DFT results

ordered Ba₀.₅Sr₀.₅Hf₀.₅Ti₀.₅O₃ in Pmmm, +1.5% uniaxial deformation along [001], cell otherwise fixed | DFT (PBE) | theoretical energy gap: 2.29 eV
AuBiF₄ in Cmmm | DFT-LDA (remark: doubtful: it relaxed to a cell whose proportions differ from the given one's by over 8%) | theoretical energy gap: 0.17 eV
tetradymite-type Sb₂SeTe₂, shear strain of +2.25% between the [112̄0] and [0001] directions | HSE06 hybrid DFT (remark: doubtful: the step to a band edge, which was taken from another method's bands, may not hold here) | theoretical energy gap: 0.00 eV; vs observed: unstrained Sb2SeTe2 (R-3m): band gap 0.34 eV (296 K, optical transmission)
ordered Sn₀.₅Si₀.₅C in P3m1 | DFT (PBEsol) | theoretical energy gap: 0.91 eV